Calculated properties

Sb$_2$S$_3$ (space group P$\bar{3}$m1, trigonal); PET-OMat-S+D3(BJ) (machine-learned potential); shear modulus (VRH average) 16.52 GPa; isotropic Young's modulus in the Voigt–Reuss–Hill (VRH) scheme 43.39 GPa; elastic tensor component C$_{11}$ 75.01 GPa; elastic tensor component C$_{12}$ 35.74 GPa; elastic tensor component C$_{13}$ 24.77 GPa; elastic tensor component C$_{33}$ 45.04 GPa
In2GaAlO6 (space group P-6m2), -3% biaxial strain in the (0001) plane; GW (G₀W₀@PBE); computed lowest direct band-gap energy E$_{dir}$ 3.731 eV
Cs$_3$BrI$_2$ (space group I4/mmm, tetragonal), biaxially strained by -2.25% in the (001) plane; B3LYP; computed lowest direct band-gap energy E$_{dir}$ 5.407 eV
Mo$_2$SSe$_3$ (space group P$\bar{6}$m2, hexagonal), biaxially strained by -0.5% in the (0001) plane; PBE+D3(BJ); direction-averaged hole mass m$_h$ (harmonic mean) 1.167 m0; energy difference ΔE with respect to the unstrained lattice 0.803 meV per atom; average in-plane stress (tensile positive) -1.197 GPa
HfAlC$_2$ (hafnium aluminum carbide) (space group R$\bar{3}$m, rhombohedral); LAK; volume 11.3 Å³ per atom
HfTi$_3$Si$_3$Ge (space group Pm, monoclinic); PBEsol; formation enthalpy -0.80 eV/atom
Pb$_2$ZrTiO$_6$ (lead zirconium titanium oxide) (space group Imm2, orthorhombic); PBEsol (remark: without LO-TO splitting); ω$_{max}$(Γ) 798 1/cm
Mg$_5$CdO$_6$ (magnesium cadmium oxide) (space group C2/m, monoclinic); PBE; average electron effective mass 0.33 m0
SiGe$_5$N$_8$ (space group I$\bar{4}$, tetragonal), biaxially strained by -0.75% in the (001) plane; PBE (remark: doubtful); direction-averaged hole mass m$_h$ (harmonic mean) 1.471 m0
Sn (space group R$\bar{3}$, rhombohedral); PBEsol; volume 30.2 Å³ per atom [experiment: Sn (I41/amd): volume = 27.06 Å³/atom (298 K, diffraction)]
columbite TiO$_2$, -0.5% strain applied along the [001] axis; PBEsol; lowest ω$_{opt}$(Γ) (< 0 if imaginary) 146.4 1/cm
HfGeTi$_2$O$_8$ (space group Pmm2, orthorhombic); SCAN; direction-averaged hole mass m$_h$ (harmonic mean) 2.131 m0
Ti$_5$NiGe$_3$Si$_3$ (space group Imm2, orthorhombic); LDA; electronic DOS in a window of about ±0.4 eV centered on the Fermi energy 0.712 states/eV per atom
InGa4AlN6 (space group Cm); PBE (remark: without LO-TO splitting); ω$_{max}$(Γ) 667 1/cm
Al$_3$InN$_4$ (aluminum indium nitride) (space group P$\bar{4}$3m, cubic); PBE; volume 11.8 Å³ per atom
Ti2C (space group Fd-3m), -1.6% biaxial strain in the (110) plane; PET-MAD-S 1.6 (machine-learned potential); volume 13.0 Å³ per atom